Computed values

crystal, space group, system, functional, remark, calculated band-gap energy [eV], measured
tetragonal Fe4Pd4Ni, I4/mmm, -, DFT-PBEsol, -, 0.00, -
tetragonal Mn5ZnGa4(101) surface, P4/mmm, 7.9-Å-thick slab, DFT-HSE06, -, 0.00, -
tetragonal Sr3Ca4, I4/mmm, -, DFT-HSE06, -, 0.00, -
rhombohedral YIn3Ir4O14, R-3m, -, DFT-HSE06, -, 0.00, -
CoAlCl6, C2, "sheet, 2 layers", HISS, -, 4.24, -
tetragonal Mg2Ag2In, P4/mbm, -, HISS, -, 0.00, -
cubic Li3TaO4, I-43m, -, AM05, -, 4.54, "Li3TaO4 (alloy, Fm-3m): band gap = 4.65 eV"
tetragonal Hf5Co4Zn, P4/mmm, -, PBEsol+DMFT, -, 0.00, -
Cd2Zn3S2Se3, Imm2, -, DFT-HSE06, -, 1.97, -
tetragonal Ag2TeI4(100) surface, I4/m, 8.0-Å-thick slab, HLE17, -, 1.46, -
hexagonal Sc2ZrAl6(10-10) surface, P6/mmm, 6.6-Å-thick slab, DFT-HSE06, -, 0.00, -
tetragonal FeRh2Sn, I4/mmm, -, DFT (LDA), -, 0.00, -
tetragonal SrRhCoAs2(100) surface, I-4m2, 5.9-Å-thick slab, HSE12, -, 0.00, -
V3Ru, Cmcm, -, HSE03, -, 0.00, -
monoclinic RbZnInAs2, C2/m, -, optB88-vdW, -, 0.28, -
VSnS4, P2/c, "sheet, 2 layers", DFT (LDA), -, 0.00, -
tetragonal Mn3Co(100) surface, I4/mmm, 5.2-Å-thick slab, DFT-PBEsol, doubtful, 0.00, -
orthorhombic SnSi2Ge3, Cmc21, -, DFT-HSE06, doubtful, 0.22, -
tetragonal ordered NaGa0.5Al0.5O2, I-4, -, CAM-B3LYP, -, 8.41, -
CaLaAgSe3, P21/m, "(010) surface, 8.3 Å film", DFT (LDA), -, 2.02, -
tetragonal CaSc4Ga5, P4/mmm, -, HSE03, -, 0.00, -
InAlSe3, Cc, -, DD-r²SCANH, -, 2.49, -
cubic ScHfCoCu, F-43m, -, DFT-r2SCAN, -, 0.00, -
tetragonal HoTiGe, P4/nmm, -, HSE12, -, 0.00, -
TiPt2Al, P4/mmm, "(110) surface, 4.0 Å film", PBEsol+DMFT, -, 0.00, -
AlNbO4, C2/c, -, HSEsol, -, 4.26, -
tetragonal UBiTe(100) surface, P4/nmm, 10.9-Å-thick slab, DFT-HSE06, -, 0.00, -
rhombohedral Zr2S3, R-3, -, HISS, -, 0.00, -
tetragonal Co2Pt3Cu, P4/mmm, -, DFT-HSE06, -, 0.00, -
trigonal ordered MgSe0.5Te0.5(11-20) surface, P3m1, 13.2-Å-thick slab, DFT (LDA), -, 2.15, -
hexagonal CuSe2, P63/mmc, -, r²SCAN+rVV10, -, 0.00, "CuSe2 (Pa-3): band gap = 0 eV (a metal, no gap)"
orthorhombic In2AlNP2(010) surface, Imm2, 7.9-Å-thick slab, r²SCAN+D3(BJ), -, 0.44, -